PBE0 run on cubic perovskite CaZrO3 finished: computed direct gap E_g^dir = 6.09 eV
G0W0@HSE06 run on orthorhombic LaInO3, on the r2SCAN structure finished: computed direct gap E_g^dir = 5.13 eV
r2SCAN run on tetragonal Cu2ZnSnS4 (I-4) finished: computed direct gap E_g^dir = 0.44 eV
revPBE run on ErFeO3 orthoferrite (remark: 4f levels left out) finished: computed direct gap E_g^dir = 0.70 eV [lab value: ErFeO3 (Pnma): band gap = 2.1 eV (nanostructure)]
HSE06+D3 run on orthorhombic Dy2S3 (Pnma) (remark: 4f levels left out) finished: computed direct gap E_g^dir = 1.37 eV [lab value: band gap = 1.77 eV (orthorhombic)]
DD-r2SCANH with spin-orbit coupling run on tetragonal Tl2CdSnSe4 (I-42m), on the r2SCAN+rVV10 structure finished: computed direct gap E_g^dir = 1.21 eV [lab value: band gap = 1.32 eV (300 K, optical absorption)]
LC-ωPBE run on monoclinic K2CuGa3Se6 (C2/c), on the r2SCAN+rVV10 structure finished: computed direct gap E_g^dir = 7.03 eV
LC-ωPBE run on ilmenite NaBiO3 (R-3), on the r2SCAN structure finished: computed direct gap E_g^dir = 7.78 eV
r2SCAN-L run on orthorhombic MgB4 (Pnma) finished: computed direct gap E_g^dir = 0.71 eV
HSE06 run on ZrSnS3 (Pnma) finished: computed direct gap E_g^dir = 1.72 eV [lab value: band gap = 1.21 eV (powder, optical measurement)]
HSE06 run on alpha-BeO finished: computed direct gap E_g^dir = 9.58 eV [lab value: band gap = 10.6 eV]
QSGW run on monoclinic Ga4SnS7 (Pc), on the r2SCAN structure finished: computed direct gap E_g^dir = 4.43 eV [lab value: band gap = 3.1 eV (monoclinic)]
PBE run on demicheleite-(Cl) (BiSCl) (remark: it relaxed far from the starting structure) finished: computed direct gap E_g^dir = 1.86 eV [lab value: band gap = 1.89 eV (experimental value quoted from Springer Materials)]
TASK run on orthorhombic Ba3Ho2P4S16 (Pbcn), on the r2SCAN structure (remark: 4f levels left out) finished: computed direct gap E_g^dir = 3.38 eV
AM05 run on monoclinic Na2CdGe2S6 (Cc) finished: computed direct gap E_g^dir = 2.35 eV
HSE06 run on rock-salt LuN, on the r2SCAN structure finished: computed direct gap E_g^dir = 1.58 eV [lab value: smallest direct gap = 1.55 eV (optical absorption edge)]
PBE+U run on YCrO4 (I41/amd) finished: computed direct gap E_g^dir = 0.66 eV
r2SCAN+D3 run on gaspéite (NiCO3) (remark: D3 may have made this false) finished: computed direct gap E_g^dir = 3.08 eV
HSE06 run on orthorhombic I (Cmce) finished: computed direct gap E_g^dir = 2.08 eV [lab value: band gap = 1.3 eV]
B3LYP run on AgBiP2S6 (P-1) (remark: it relaxed far from the starting structure) finished: computed direct gap E_g^dir = 2.66 eV [lab value: band gap = 1.7 eV (powder, 295 K, diffuse reflectance)]
HSE06+D3 run on Sm2Mn3Sb4S12 (C2/m) (remark: D3 may have made this false; 4f levels left out) finished: computed direct gap E_g^dir = 1.83 eV [lab value: optical gap = 1.5 eV]
r2SCANh run on eulytine (Bi4Si3O12) finished: computed direct gap E_g^dir = 5.41 eV [lab value: optical gap = 4.35 eV (single crystal, transmission cut-off wavelength)]
PBE+D3 run on B3 AlSb finished: computed direct gap E_g^dir = 1.56 eV [lab value: smallest direct gap = 2.3 eV]
revPBE+D3 run on tetragonal PbBrF (P4/nmm) finished: computed direct gap E_g^dir = 2.78 eV